Calculated properties

CaLa₂Se₄ (I4̄2d) was studied in hybrid DFT (HSE06), where its theoretical lowest direct bandgap equals 2.59 eV.
Within DFT (r2SCAN), the (331) face of Tb₂RhIr (Fm3̄m) is found to have a surface energy σ of 1.5 J/m2.
The (10-1) surface of LiGaMo2O8 (P-1) was studied in DFT (r2SCAN), where its surface energy σ equals 0.3 J/m2.
Within DFT (r2SCAN), Ca₂NH (Fd3̄m) is found to have a rigidity modulus of 44 GPa and an elastic modulus of 105 GPa.
Within r2SCAN+rVV10, the (101̄0) face of WC-type HfS is found to have a surface energy σ of 2.0 J/m2.
CuMnTeO₆ (Pc) was studied in r2SCAN+U, where its volume equals 10 Å³ per atom.
The (112̄2) face of PbSb2O6-type SrSb₂O₆ was studied in DFT (r2SCAN), where its surface energy σ equals 1.1 J/m2.
When ThS2 (Pnma) is measured, the volume is 22.29 Å³/atom (diffraction). PbCl2-type ThS2 (Pnma) was studied in optB86b-vdW, where its volume equals 22 Å³ per atom.
Within DFT (r2SCAN), Mn₃Ru₁₃ (Amm2) is found to have a bulk modulus K of 253 GPa.
Within DFT (r2SCAN), the (202̄5) face of Fe₇Pt₆ (R3̄m) is found to have a vacuum work function of 4.7 eV.
Within DFT (r2SCAN), the (111̄) face of Cu₂Al₂Se₃S (C2) is found to have a surface energy σ of 0.5 J/m2.
Within DFT (r2SCAN), the (101) face of Ag₂BeGeSe₄ (I4̄) is found to have a surface energy σ of 0.4 J/m2.